Crystal & Symmetry & System & Functional & Remark & Result & measured \\
\hline
LuScAl4S8 (lutetium scandium aluminum sulfide) & C2/m & - & PET-MAD-S 1.6 (machine-learned potential) & - & mean atomic volume 19.8 Å^3/atom & - \\
eta-AuSn4 & Ccce & +1.6% biaxial strain in the (010) plane, other dimensions held & r²SCAN & without LO-TO splitting & highest-frequency Γ mode without LO–TO splitting 124 cm^-1 & - \\
baddeleyite-type NbNO & P21/c & +1.5% biaxial strain in the (010) plane & PBEsol & - & total (electronic + ionic) dielectric constant 31.2 & - \\
TaBiO5 (tantalum bismuth oxide) & P4/n & - & DD-r²SCANH+SOC & - & computed band gap E_g 2.23 eV & - \\
Ba2Ag3Ga & Pmm2 & - & PBEsol & - & lowest optical-branch frequency at the BZ center (negative for an imaginary mode) 60.99 cm^-1 & - \\
ordered BeMgSe1.5Te0.5 & R3m & +2% uniaxial strain along [1-100], other dimensions held & r²SCAN & - & average nearest-neighbor distance 2.381 Å; shortest Te–X distance (X in the first shell) 2.683 Å; d_max from Te to its first coordination shell 2.757 Å & - \\
MgRh2Al intermetallic & P4/mmm & - & HSE06 & - & mean atomic volume 13.8 Å^3/atom & - \\
ordered In0.6Ga0.2Al0.2N & R3m & - & PBEsol & doubtful: the gap is so narrow that the bands may be crossed or inverted & computed band gap E_g 0.14 eV & - \\
SrAg2GeSi & I4mm & - & r²SCAN & - & unit-cell parameter a 4.422 Å; c lattice constant 10.65 Å; ρ 6.445 g/cm³; average nearest-neighbor distance 2.664 Å & - \\
Sn3O4 & P21/c & -1% uniaxial strain along [001] & HSE12s & - & computed smallest direct gap 2.678 eV & - \\
Ca2HgF6 (calcium mercury fluoride) & Immm & -1.2% biaxial strain in the (001) plane & PET-MAD-S 1.6 (machine-learned potential) & - & mean atomic volume 13.6 Å^3/atom & - \\
ordered ZrS0.5SeTe0.5 & P3m1 & on the lattice of Sn2SSe2Te & HISS & - & computed band gap E_g 0.43 eV & - \\
ordered CuIn0.5Ga0.5Te2 & I-42m & +1.5% biaxial strain in the (001) plane, other dimensions held & PBEsol & - & lowest optical-branch frequency at the BZ center (negative for an imaginary mode) 50.87 cm^-1 & - \\
Li2SnO3 & Cmc21 & - & PET-MAD-S 1.6 (machine-learned potential) & - & mean atomic volume 11.9 Å^3/atom & - \\
beryllium selenide (BeSe) & P63/mmc & - & HSE06+BSE & - & RI at 589 nm (incl. excitons) 3.605 & - \\
SrAg2Al3 & P6/mmm & on the lattice of SrPd2Al3 & LDA & - & computed band gap E_g 0.00 eV & - \\
Sc5C3N & P63mc & - & WC & doubtful: the gap is so narrow that the bands may be crossed or inverted & computed band gap E_g 0.03 eV & - \\
Pb2TeBr2 & R-3m & on the lattice of Pb2SeBr2 & HSE06 & - & computed smallest direct gap 2.315 eV & - \\
TlNbO4 (thallium niobium oxide) & P2/c & - & SevenNet-0+D3(BJ) (machine-learned potential) & - & lowest optical-branch frequency at the BZ center (negative for an imaginary mode) 75.42 cm^-1 & - \\
1T-PtS2 & P-3m1 & - & rev-vdW-DF2 & - & computed band gap E_g 0.18 eV & band gap = 0.7 eV (powder, quoted from Hulliger) \\
Ir2InPb intermetallic & P4/mmm & on the lattice of Ir2InGa & AM05 & doubtful & mean Fermi velocity ⟨v_F⟩ 7.556 10⁵ m/s & - \\
quartz-type aluminum arsenate & - & +0.75% biaxial strain in the (0001) plane & r²SCAN & - & computed smallest direct gap 5.062 eV & - \\
HfLiNi & I4mm & - & PBEsol & - & mean atomic volume 14.8 Å^3/atom & - \\
ordered Cs0.5K0.5AlPb & P4mm & - & SevenNet-0 (machine-learned potential) & - & mean atomic volume 37.6 Å^3/atom & - \\